* rhombohedral ordered Na0.5Li0.5NbO3 (space group R3, No. 146), -2% equibiaxial strain in (0001): PBEsol volume 11.0 A^3/atom
* monoclinic InCu7O4 (space group C2/m, No. 12): SevenNet-l3i5 (machine-learned potential) (remark: doubtful: it relaxed to a cell whose proportions differ from the given one's by over 8%) volume 13.7 A^3/atom
* hexagonal ReMoTe4 (space group P-6m2, No. 187): rev-vdW-DF2 volume 25.5 A^3/atom
* defect chalcopyrite HgAl2S4: r2SCAN volume 22.7 A^3/atom [experiment: volume 22.07 Å³/atom (diffraction)]